intermetallic CaGa4(112) surface (#139) / r²SCAN / work function Φ: 3.94 eV
B2 LuRh / r²SCAN / volume per atom: 18.5 Å³/atom [expt.: volume 18.53 Å³/atom (diffraction)]
Al2CS (#166) / HSE06 / theoretical VBM–CBM gap: 3.36 eV
intermetallic Sm5Zn4In (#123) / r²SCAN / incompressibility: 59 GPa
chromic bromide (#148) / r²SCAN+rVV10 / formation enthalpy: -1.08 eV atom⁻¹ [expt.: formation enthalpy -427 kJ/mol (298 K)]
intermetallic CaYAl4 (#216) / r²SCAN, from the Fermi surface / mean plasma energy ħω_p: 4.34 eV
Li3Rh2Ga (Fddd) / r²SCAN / ρ_calc: 6.26 g cm⁻³ / signed distance to the hull of all other phases (positive above): 45 meV atom⁻¹ / cohesive energy: 3.43 eV atom⁻¹ / density of states at the Fermi level: 0.34 per eV per atom
MgHgCd2S4 (Pmn21) / r²SCAN+rVV10 / magnetic moment per atom: 0.00 μB per atom
CoAu2O5 (cobalt gold oxide) (#2) / r²SCAN / volume per atom: 14.2 Å³/atom
CaY2Ge4O12(110) surface (#125) / r²SCAN (remark: may be polar) / surface formation energy: 1.56 J/m²
Sr2CuFeO6 (strontium copper iron oxide) (#123) / r²SCAN / formation enthalpy: -1.92 eV atom⁻¹
AuScO2 (gold scandium oxide) (#194) / DD-r²SCANH with spin-orbit coupling / smallest vertical gap relative to the band gap Eg, both from DD-r2SCANH: 0.00 eV